{"compound": "NaBaSF", "space_group": "P4/nmm", "method": "r2SCAN", "a [Å]": 4.317, "unit-cell edge length c [Å]": 9.683, "crystal density [g/cc]": 3.889, "average nearest-neighbor distance [Å]": 2.701, "shortest bond length from Ba to its first coordination sphere [Å]": 2.639, "longest Ba–neighbour distance in the first coordination sphere [Å]": 2.639}
{"compound": "In3Al2P5", "space_group": "I-4m2", "system": "-1% biaxial strain in the (001) plane", "method": "r2SCAN", "a [Å]": 4.009, "unit-cell edge length c [Å]": 29.00, "crystal density [g/cc]": 3.942, "average nearest-neighbor distance [Å]": 2.459, "shortest bond length from In to its first coordination sphere [Å]": 2.526, "longest In–neighbour distance in the first coordination sphere [Å]": 2.537}
{"compound": "TiP-type ZrAs", "space_group": "P63/mmc", "experiment": "a = 3.805 Å (powder X-ray diffraction)", "method": "r2SCAN", "a [Å]": 3.831, "unit-cell edge length c [Å]": 12.90, "crystal density [g/cc]": 6.734, "average nearest-neighbor distance [Å]": 2.707, "shortest bond length from Zr to its first coordination sphere [Å]": 2.675, "longest Zr–neighbour distance in the first coordination sphere [Å]": 2.801}
{"compound": "AsSeCl", "space_group": "C2/m", "system": "at 4 GPa", "method": "rVV10", "a [Å]": 11.96, "b [Å]": 3.702, "unit-cell edge length c [Å]": 6.334, "crystal density [g/cc]": 4.578, "average nearest-neighbor distance [Å]": 2.634, "shortest bond length from Se to its first coordination sphere [Å]": 2.568}
{"compound": "triclinic Mn3HgTe4", "space_group": "P1, No. 1", "system": "ε_[010] = +3%, uniaxial", "method": "r2SCAN", "a [Å]": 4.455, "b [Å]": 7.618, "unit-cell edge length c [Å]": 7.719, "crystal density [g/cc]": 5.551, "average nearest-neighbor distance [Å]": 2.750, "shortest bond length from Hg to its first coordination sphere [Å]": 2.846}
{"compound": "trigonal Ga2AlPAs2", "space_group": "P3m1, No. 156", "system": "at 2 GPa", "method": "PBEsol", "a [Å]": 3.925, "unit-cell edge length c [Å]": 9.606, "crystal density [g/cc]": 4.500, "average nearest-neighbor distance [Å]": 2.387, "shortest bond length from P to its first coordination sphere [Å]": 2.348, "longest P–neighbour distance in the first coordination sphere [Å]": 2.378}
{"compound": "rhombohedral Li2LuO6I", "space_group": "R-3, No. 148", "system": "at 8 GPa", "method": "r2SCAN", "a [Å]": 5.031, "unit-cell edge length c [Å]": 14.50, "crystal density [g/cc]": 6.454, "average nearest-neighbor distance [Å]": 1.899, "⟨d⟩ from the Lu site to its 6 NNs [Å]": 2.176}
{"compound": "MgV2O6", "space_group": "C2/m", "system": "-0.8% biaxial strain in the (010) plane", "experiment": "MgV2O6 (monoclinic brannerite-type, C2/m): a = 9.296, b = 3.5, c = 6.741 Å (powder XRD, on the paper's own axes)", "method": "HSE06", "a [Å]": 9.880, "b [Å]": 3.508, "unit-cell edge length c [Å]": 6.877, "crystal density [g/cc]": 3.130, "average nearest-neighbor distance [Å]": 1.720, "shortest bond length from V to its first coordination sphere [Å]": 1.610}
{"compound": "tetragonal MoPdNi2Ge2", "space_group": "P4mm, No. 99", "system": "ε_[001] = -1%, uniaxial", "method": "r2SCAN", "a [Å]": 3.622, "unit-cell edge length c [Å]": 6.182, "crystal density [g/cc]": 9.519, "average nearest-neighbor distance [Å]": 2.415, "shortest bond length from Pd to its first coordination sphere [Å]": 2.464, "longest Pd–neighbour distance in the first coordination sphere [Å]": 3.186}
{"compound": "monoclinic Bi2Se3", "space_group": "C2/m, No. 12", "experiment": "Bi2Se3 (paraguanajuatite, R-3m): density = 7.704 g/cm³ (X-ray density from synthetic cell, X-ray cell)", "method": "r2SCAN+D3(BJ)", "a [Å]": 7.175, "b [Å]": 4.141, "unit-cell edge length c [Å]": 10.05, "crystal density [g/cc]": 7.495, "average nearest-neighbor distance [Å]": 2.895, "mean nearest-neighbour (NN) distance of selenium for a coordination number of 3 [Å]": 2.925}
{"compound": "CdTe", "system": "at 4 GPa", "experiment": "CdTe (cubic, F-43m) at ambient pressure: density = 5.86 g/cm³; CdTe (zincblende, F-43m) at ambient pressure: a = 6.482 Å (298 K)", "method": "r2SCAN", "a [Å]": 6.383, "crystal density [g/cc]": 6.130, "average nearest-neighbor distance [Å]": 2.764, "shortest bond length from Te to its first coordination sphere [Å]": 2.764, "longest Te–neighbour distance in the first coordination sphere [Å]": 2.764, "volumetric strain [%]": -7.807}
{"compound": "hexagonal TiAg3", "space_group": "P6_3/mmc, No. 194", "method": "PBEsol", "a [Å]": 5.774, "unit-cell edge length c [Å]": 4.615, "crystal density [g/cc]": 9.261, "average nearest-neighbor distance [Å]": 2.840, "shortest bond length from Ag to its first coordination sphere [Å]": 2.840, "longest Ag–neighbour distance in the first coordination sphere [Å]": 2.905}
{"compound": "FeSi2", "space_group": "P4/mmm", "experiment": "a = 2.684, c = 5.128 Å (tetragonal), density = 4.75 g/cm³ (tetragonal)", "method": "r2SCAN", "a [Å]": 2.680, "unit-cell edge length c [Å]": 5.108, "crystal density [g/cc]": 5.072, "average nearest-neighbor distance [Å]": 2.340, "shortest bond length from Fe to its first coordination sphere [Å]": 2.347, "longest Fe–neighbour distance in the first coordination sphere [Å]": 2.347}
{"compound": "SnSi4Ge2C", "space_group": "Pm", "system": "-1% biaxial strain in the (001) plane", "method": "r2SCAN", "a [Å]": 6.149, "b [Å]": 3.742, "unit-cell edge length c [Å]": 6.677, "crystal density [g/cc]": 4.197, "average nearest-neighbor distance [Å]": 2.175, "shortest bond length from Si to its first coordination sphere [Å]": 1.885}
{"compound": "orthorhombic BaCaGa4O8", "space_group": "Imm2, No. 44", "system": "at 15 GPa", "experiment": "BaCaGa4O8 (Imm2): a = 8.254, b = 9.208, c = 5.161 Å (293 K, diffraction, on the paper's own axes)", "method": "r2SCAN", "a [Å]": 7.852, "b [Å]": 8.890, "unit-cell edge length c [Å]": 4.951, "crystal density [g/cc]": 5.614, "average nearest-neighbor distance [Å]": 1.901, "shortest bond length from Ba to its first coordination sphere [Å]": 2.645}
{"compound": "orthorhombic NbVMn2", "space_group": "Cmmm, No. 65", "method": "r2SCAN", "a [Å]": 4.178, "b [Å]": 4.184, "unit-cell edge length c [Å]": 5.924, "crystal density [g/cc]": 8.135, "average nearest-neighbor distance [Å]": 2.538, "mean nearest-neighbour (NN) distance of niobium for a coordination number of 14 [Å]": 2.759}
{"compound": "tetragonal HfTi2Al4", "space_group": "I4/mmm, No. 139", "method": "r2SCAN", "a [Å]": 6.657, "unit-cell edge length c [Å]": 5.351, "crystal density [g/cc]": 5.352, "average nearest-neighbor distance [Å]": 2.661}
{"compound": "trigonal Ge7Si9", "space_group": "P3m1, No. 156", "method": "r2SCAN", "a [Å]": 3.897, "unit-cell edge length c [Å]": 25.75, "crystal density [g/cc]": 3.732, "average nearest-neighbor distance [Å]": 2.380}
{"compound": "In2Ga3P3S3", "space_group": "Pmm2", "method": "r2SCAN", "a [Å]": 3.898, "b [Å]": 11.93, "unit-cell edge length c [Å]": 5.486, "crystal density [g/cc]": 4.087, "average nearest-neighbor distance [Å]": 2.348}
{"compound": "Cs3AgTe", "space_group": "P63/m", "system": "-1.5% uniaxial strain along [0001]", "method": "r2SCAN", "a [Å]": 10.09, "unit-cell edge length c [Å]": 5.534, "crystal density [g/cc]": 4.319, "average nearest-neighbor distance [Å]": 3.437, "shortest bond length from Cs to its first coordination sphere [Å]": 3.508, "longest Cs–neighbour distance in the first coordination sphere [Å]": 3.941}
{"compound": "rhombohedral MgY4Zn2Al", "space_group": "R-3m, No. 166", "method": "r2SCAN", "a [Å]": 5.143, "unit-cell edge length c [Å]": 25.29, "crystal density [g/cc]": 4.625, "average nearest-neighbor distance [Å]": 3.094}
{"compound": "Sr3Ca3SnS8", "space_group": "R-3m", "method": "r2SCAN", "a [Å]": 8.172, "unit-cell edge length c [Å]": 20.49, "crystal density [g/cc]": 3.188, "average nearest-neighbor distance [Å]": 2.767, "shortest bond length from S to its first coordination sphere [Å]": 2.616, "longest S–neighbour distance in the first coordination sphere [Å]": 2.985}
{"compound": "wurtz-kesterite Ag2ZnSiS4", "system": "ε_[001] = -2%, uniaxial", "experiment": "unstrained Ag2ZnSiS4 (monoclinic, Pc): density = 4.366 g/cm³ (calculated from X-ray cell)", "method": "HSE06", "a [Å]": 6.424, "b [Å]": 6.651, "unit-cell edge length c [Å]": 10.00, "crystal density [g/cc]": 4.319, "average nearest-neighbor distance [Å]": 2.261, "shortest bond length from Ag to its first coordination sphere [Å]": 2.531}
{"compound": "Pd8Te", "space_group": "I4/mmm", "method": "r2SCAN", "a [Å]": 8.318, "unit-cell edge length c [Å]": 4.052, "crystal density [g/cc]": 11.60, "average nearest-neighbor distance [Å]": 2.760, "shortest bond length from Pd to its first coordination sphere [Å]": 2.757, "longest Pd–neighbour distance in the first coordination sphere [Å]": 2.835}
{"compound": "tetragonal BeAg2SnS4", "space_group": "I-4, No. 82", "method": "r2SCAN", "a [Å]": 5.733, "unit-cell edge length c [Å]": 10.32, "crystal density [g/cc]": 4.617, "average nearest-neighbor distance [Å]": 2.267}
{"compound": "cubic GaAl6BN8", "space_group": "F-43m, No. 216", "system": "at 3 GPa", "method": "r2SCAN", "a [Å]": 8.572, "crystal density [g/cc]": 3.738, "average nearest-neighbor distance [Å]": 1.800, "shortest bond length from Ga to its first coordination sphere [Å]": 1.895, "longest Ga–neighbour distance in the first coordination sphere [Å]": 1.895, "volumetric strain [%]": -1.316}
{"compound": "cubic Pb2AlTaO6", "space_group": "Fm-3m, No. 225", "system": "at 6 GPa", "method": "HSE06", "a [Å]": 7.762, "crystal density [g/cc]": 10.20, "average nearest-neighbor distance [Å]": 2.081, "shortest bond length from Pb to its first coordination sphere [Å]": 2.744, "longest Pb–neighbour distance in the first coordination sphere [Å]": 2.744, "volumetric strain [%]": -2.888}
{"compound": "ZnMoO4", "space_group": "I41/a", "experiment": "ZnMoO4 (P-1): density = 4.34 g/cm³", "method": "r2SCAN+rVV10", "a [Å]": 4.794, "crystal density [g/cc]": 5.704, "average nearest-neighbor distance [Å]": 1.829}
{"compound": "SrSnO3", "space_group": "Imma", "experiment": "SrSnO3 (perovskite, Pnma): density = 6.434 g/cm³ (from unit-cell volume)", "method": "r2SCAN", "a [Å]": 5.717, "b [Å]": 8.050, "unit-cell edge length c [Å]": 5.763, "crystal density [g/cc]": 6.368, "average nearest-neighbor distance [Å]": 2.145, "shortest bond length from Sr to its first coordination sphere [Å]": 2.502}
{"compound": "rhombohedral CsAcTeSe", "space_group": "R3m, No. 160", "method": "r2SCAN", "a [Å]": 4.737, "unit-cell edge length c [Å]": 26.43, "crystal density [g/cc]": 5.495, "average nearest-neighbor distance [Å]": 3.352}
{"compound": "rhombohedral Hg2Zn3S5", "space_group": "R3m, No. 160", "system": "ε_[11-20] = +1%, uniaxial", "method": "HSE06", "a [Å]": 3.958, "unit-cell edge length c [Å]": 49.02, "crystal density [g/cc]": 5.633, "average nearest-neighbor distance [Å]": 2.389, "shortest bond length from S to its first coordination sphere [Å]": 2.336, "longest S–neighbour distance in the first coordination sphere [Å]": 2.528}
{"compound": "tetragonal Ti3Te2", "space_group": "I4/mmm, No. 139", "method": "r2SCAN+D3(BJ)", "a [Å]": 3.498, "unit-cell edge length c [Å]": 17.58, "crystal density [g/cc]": 6.159, "average nearest-neighbor distance [Å]": 2.797, "mean nearest-neighbour (NN) distance of titanium for a coordination number of 10 [Å]": 2.927}